CdP2 (R3m) by LDA → formation energy 0.13 eV per atom
Hg4SSe2Te (P-4m2) by PBEsol → shear modulus (Hill average) 14.15 GPa, Young's modulus (Hill average) 38.83 GPa, elastic constant C11 76.28 GPa, elastic constant C12 31.79 GPa, elastic constant C13 45.02 GPa, elastic constant C33 58.94 GPa
C10H8N2 (P21/c, no. 14) by BEEF-vdW → volume 11.6 Å³ per atom [lab value: volume = 10.67 Å³/atom (100 K, diffraction)]
Lu2RuIr (Fm-3m, no. 225), in the Sc2RuIr lattice by MACE-MPA-0 (machine-learned potential) → longitudinal speed of sound in a polycrystal 4.685 km/s, transverse speed of sound in a polycrystal 2.440 km/s, elastic Debye temperature 318.6 K
Rb2Pb2AsP (R3m, no. 160), in the Cs2Pb2AsP lattice by r2SCAN → hole mass (harmonic mean over directions) 0.494 m_e
Ba2YBiO2Te3 (Cm, no. 8), in the Ba2ScBiO2Te3 lattice by r2SCAN → calculated band gap 2.25 eV
Ru2NiGe2 (I4mm, no. 107) by MACE-MPA-0 (machine-learned potential) → lowest optical phonon at the zone centre (negative if imaginary) 73.59 cm⁻¹
Pb3Nb2HfO9 (P-3m1, no. 164) by HSE06 → volume 13.5 Å³ per atom
Rb4ZrTiSb4 (I222, no. 23) by LDA → calculated band gap 0.19 eV
Ti6O (P-31c, no. 163), biaxially strained by -2% in the (0001) plane by SevenNet-0 (machine-learned potential) → energy relative to the unstrained cell 6.465 meV/atom, mean in-plane stress, positive in tension -3.400 GPa
TlNiAlF6 (P312, no. 149), biaxially strained by +1.2% in the (0001) plane by HSE06 → lattice constant a 5.223 Å, lattice constant c 6.089 Å, density 4.665 g/cm³, mean distance to the nearest neighbour 1.961 Å, shortest distance from F to its first shell of neighbours 1.826 Å, longest distance from F to its first shell of neighbours 2.031 Å
Ir2GeSi (P4/nmm, no. 129) by r2SCAN → volume 14.5 Å³ per atom
Y2Rh5P2 (P4/mmm, no. 123) by r2SCAN → volume 16.0 Å³ per atom
In3GaAs4 (I4/mmm), -0.8% biaxial strain in the (001) plane by r2SCAN → strain normal to the (001) plane 0.369 %
ZrV2C2 (Immm, no. 71) by MACE-MPA-0 (machine-learned potential) → shear modulus (Hill average) 111.9 GPa, Young's modulus (Hill average) 278.9 GPa, Poisson's ratio (Hill average) 0.246, longitudinal speed of sound in a polycrystal 7.516 km/s, transverse speed of sound in a polycrystal 4.363 km/s, elastic Debye temperature 625.0 K
LaMnSbO6 (P312), +2% biaxial strain in the (0001) plane by rVV10+U → volume 13.9 Å³ per atom
C6Cl4O2 (P21/c) by HSE06+D3(BJ) (remark: doubtful) → mean electron effective mass 3.86 electron masses
Hf2TiS6 (P-31m, no. 162) by HSE06 → calculated band gap 1.39 eV
Rb3CrS4 (I-43m) by SevenNet-l3i5 (machine-learned potential) → lowest optical phonon at the zone centre (negative if imaginary) 37.47 cm⁻¹
MoNb2Si3Ge3 (C2, no. 5) by HSE06 → calculated band gap 0.00 eV
Ba2BiTaO6 (R-3) by GW (G0W0 from PBEsol) → onset of strong absorption (10 per μm) 4.146 eV, reflectance at 589 nm 15.04 %, refractive index at 589 nm 2.267, extinction coefficient at 589 nm 0.000, refractive index at 193 nm 2.610, extinction coefficient at 193 nm 1.491
AlPSe (P21/m, no. 11) by MACE-MPA-0+D3(BJ) (machine-learned potential) → bulk modulus 26 GPa
RuCo6Ni2 (Immm) by GAM (remark: doubtful: it includes the strain energy of another functional's geometry) → formation energy 0.08 eV per atom
TiWMn4 (P-3m1, no. 164) by PBEsol → volume 12.1 Å³ per atom